MoAgCl$_6$ (R$\bar{3}$) by HSE06 -> largest spin moment on one atom 0.912 μB
BaSr$_4$Ca (P4/mmm), (101) slab, 13.3 Å thick layer by r²SCAN -> mean distance to the nearest neighbour 4.091 Å, distance between the film's outermost nuclei 12.09 Å, shortest distance between two atoms 3.976 Å
Ti$_6$CuTe$_2$, (10-10) film, approximately 12 Å thick, indexed in the ordered unit cell, with V on the outermost Ti sites by PBEsol -> density of states within about 0.2 eV of the Fermi level 0.844 states/eV per atom, spin polarisation near the Fermi level 5.47 %, largest spin moment on one atom 1.734 μB
Ca$_2$AgAuAs$_2$ (P$\bar{6}$m2), (11$\bar{2}$0) slab, 6.6 Å thick layer by r²SCAN -> mean distance to the nearest neighbour 2.677 Å, distance between the film's outermost nuclei 4.973 Å, shortest distance between two atoms 2.497 Å
BaSrMgS$_2$Br$_2$ (Cmcm) by AM05 -> mean electron effective mass 0.53 electron masses
Ti$_4$Fe (I4/m), (100) slab, 14.1 Å thick layer by HSE06 -> calculated band gap 0.0 eV
Sc$_4$Ni$_2$GaGe$_4$ (C2/m), (110) slab, 7.6 Å thick layer by r²SCAN -> work function 3.4 eV
SrMgGe$_3$ (Cmcm), (110) slab, 8.5 Å thick layer by HSE06 -> calculated band gap 0.0 eV
α-SrSiO$_3$, Sb$_{\mathrm{Si}}$ (site 2 of 2), 1 in every 6 substituted by DD-RSH-CAM (remark: doubtful) -> calculated widest gap near the Fermi level 4.659 eV
Sc$_3$BiTe$_2$ (I4/mmm), (110) slab, 11.7 Å thick layer by LDA (remark: doubtful: it includes the strain energy of another functional's geometry) -> surface energy 0.6 J/m²
Pb$_6$Sn$_2$Se$_7$Te (Pm), S$_{\mathrm{Se}}$ (site 4 of 7), 1 in every 14 substituted by vdW-DF3-opt2 (remark: doubtful: it includes the strain energy of another functional's geometry) -> substitution energy -0.1 eV
tetragonal CaTiO3 (I4/mcm) by PBEsol -> volume 11 Å³ per atom [measured: volume = 11.76 Å³/atom (298 K, diffraction)]
Sc$_2$Ga$_3$AlN$_6$ (P2/m), V$_{\mathrm{Ga}}^{0}$ (site 2 of 2), cell size N$_{atoms}$ = 24 by revTPSS (remark: doubtful: the moment doesn't fit the electron count, so bands are partly filled on this k-mesh) -> calculated widest gap near the Fermi level 1.569 eV, calculated gap between filled and empty levels 0.000 eV
Sc$_3$Cu (Pnma), Zn$_{\mathrm{Cu}}$, 1 in every 8 substituted by r²SCAN -> substitution energy -0.1 eV
GdNi2O4 (I41/a) by PBEsol -> lattice constant a 5.573 Å, lattice constant c 9.515 Å
Sc$_4$Pd$_2$Al (R$\bar{3}$m), (0001) slab, 22.0 Å thick layer by WC (remark: doubtful: it includes the strain energy of another functional's geometry) -> surface energy 1.0 J/m²
Sr3La3Si4 (C2) by r²SCAN -> lattice constant a 11.25 Å, lattice constant b 11.45 Å, lattice constant c 4.604 Å
In$_2$S$_3$ (R$\bar{3}$c), (10$\bar{1}$0) slab, 7.6 Å thick layer by r²SCAN+D4 -> ionization potential 6.6 eV
Mg$_2$AgInS$_4$ (Cm), (010) slab, 10.1 Å thick layer by HSEsol -> calculated smallest direct gap 2.244 eV
Ba$_8$Sb$_4$OH$_2$ (I4/mmm), V$_{\mathrm{H}}^{0}$, cell size N$_{atoms}$ = 30 by PBEsol (remark: doubtful: the moment doesn't fit the electron count, so bands are partly filled on this k-mesh) -> calculated widest gap near the Fermi level 0.434 eV, calculated gap between filled and empty levels 0.000 eV
YCu$_3$Ga$_2$ (P6$_3$/mmc), Ge$_{\mathrm{Ga}}$, 1 in every 12 substituted by r²SCAN -> substitution energy -0.1 eV
Ta$_2$Mo$_3$ (P4/mmm), (110) slab, 4.5 Å thick layer by r²SCAN+SOC (remark: doubtful) -> density of states within about 0.2 eV of the Fermi level 1.259 states/eV per atom
Sc$_2$Se (Pnma), (100) slab, 14.4 Å thick layer by HSE12 (remark: doubtful: it includes the strain energy of another functional's geometry) -> surface energy 0.9 J/m²
Fe$_5$Ni$_3$B$_4$ (Amm2), V$_{\mathrm{Fe}}^{0}$ (site 1 of 4), cell size N$_{atoms}$ = 36 by PBEsol -> density of states within about 0.4 eV of the Fermi level 0.798 states/eV per atom, spin polarisation near the Fermi level -18.92 %, net spin moment of the cell 24.41 μB, largest spin moment on one atom 1.881 μB